Computed values

Pd5CdAs (P4/mmm), uniaxial strain ε = -2.25% along [001] by PBE → lattice constant a 4.083 Å, lattice constant c 6.928 Å, density 10.34 g/cm³, mean distance to the nearest neighbour 2.610 Å, shortest distance from Pd to its first shell of neighbours 2.509 Å, longest distance from Pd to its first shell of neighbours 2.887 Å [experimental value: unstrained Pd5CdAs (P4/mmm): a = 3.976, c = 6.987 Å (powder XRD)]